DFT results

* RbCN (R3m): PET-OMat-S (machine-learned potential) formation energy -0.31 eV/atom; vs experimental value: RbCN (Fm-3m): formation enthalpy = -117 kJ/mol (298.15 K)
* PdNiSb₄ (P4/mmm): DFT-LDA calculated bandgap 0.00 eV
* YZrNO2 (I212121), at 4 GPa: GGA-PBEsol volume per atom 12.8 A^3/atom
* KCoF3 (P4/mmm), +1.5% uniaxial strain along [001]: DFT-LDA average DOS within approximately ±0.4 eV of the Fermi level 0.697 states/eV per atom, highest spin magnetic moment among all atomic sites 2.496 μ_B; vs experimental value: unstrained KCoF3 (P4/mmm): ordered moment = 3.33 μB (powder, for Co, neutron diffraction)
* HfMo₃Se₂Te₆ (P3m1): LAK calculated bandgap 0.00 eV
* BaGa₂B₂O₇ (R32): N12 (remark: doubtful) hole eff. mass (directional harmonic avg.) 9.115 m₀
* U₄ReOsAl₆ (P3̄m1), +4.5% axial strain in the [0001] direction: DFT-LDA average DOS within approximately ±0.4 eV of the Fermi level 1.675 states/eV per atom, degree of spin polarisation around E_F 26.66 %, highest spin magnetic moment among all atomic sites 1.482 μ_B, strain energy per atom 19.21 meV per atom, stress along the uniaxial loading direction (positive for tension) 8.172 GPa
* Rh4CuAl3 (Pmmm), at 3 GPa: PET-OMAD-S (machine-learned potential) volume per atom 12.7 A^3/atom